compound & space group & case & theory & remark & result & experiment \\
\hline
GeBi2Te4 & - & sheet & PBE & doubtful & electron affinity 4.31 eV & - \\
Nb$_3$MoSi$_8$ & P2/m & - & optB88-vdW & - & energy of formation -0.32 eV per atom & - \\
CaSnO$_2$ & - & freestanding sheet, isotropic in-plane strain of +1.6% & r2SCAN & - & electron affinity 1.84 eV & - \\
Zr2FePt3 & R-3m & - & PET-OMat-S (machine-learned potential) & - & energy of formation -0.74 eV per atom & - \\
Cd2Pb3Se2Te3 & Cm & - & r²SCAN+rVV10 & doubtful: it includes the strain energy of another functional's geometry & energy of formation -0.41 eV per atom & - \\
PNbS$_4$ & I-4 & (001)-plane biaxial strain: -2% & r2SCAN & without LO-TO splitting & top optical phonon 441 cm⁻¹ & - \\
WMoSe$_4$ & P-6m2 & (0001)-plane biaxial strain: +0.8% & TASK & - & computed band gap 1.06 eV & Mo0.5W0.5Se2 (monolayer, P63/mmc): optical gap 1.57 eV (monolayer, 300 K, photoluminescence) \\
Sn$_7$ZnO$_8$ & Pmm2 & (001)-plane biaxial strain: -0.5% & PBE+D3(BJ) & - & hole mass (harmonic mean over directions) 1.923 m_e; energy relative to the unstrained cell 0.528 meV/atom; mean in-plane stress, positive in tension -0.801 GPa & - \\
PtNiGe$_2$ & Pmn2$_1$ & +3.6% shear, axes [010] and [001] & PBE & - & density of states within about 0.2 eV of the Fermi level 0.302 states/eV per atom & - \\
Lu$_4$Ti$_3$O$_{12}$ & R-3 & ε$_{biax}$ = -3% in the (0001) plane, all other strains zero & r2SCAN & - & energy relative to the unstrained cell 38.03 meV/atom; mean in-plane stress, positive in tension -18.58 GPa & - \\
HfZrTi$_2$Si$_4$ & Pm & (010)-plane biaxial strain: +0.75% & PBEsol & - & computed band gap 0.00 eV & - \\
Y$_2$Ni$_8$GaAl & Cmmm & (010)-plane biaxial strain: -0.5% & LDA & - & density of states within about 0.4 eV of the Fermi level 0.654 states/eV per atom & - \\
Al4Sb3As & Amm2 & +1.6% biaxial strain in the (001) plane & PET-OMAD-S (machine-learned potential) & - & lowest optical phonon at the zone centre (negative if imaginary) 52.65 cm⁻¹ & - \\
Fe$_3$P$_2$O$_{10}$ & C2/m & +1% [100] uniaxial strain & PBE & - & longest distance from Fe to its first shell of neighbours 2.145 Å; mean transverse strain -0.217 % & - \\
CuGaSi & F-43m & - & PBE & - & computed band gap 0.00 eV & - \\
Pb$_2$Si$_4$C$_3$Ge$_3$ & P3m1 & at 1.5 GPa & rev-vdW-DF2 & - & change in volume -2.050 % & - \\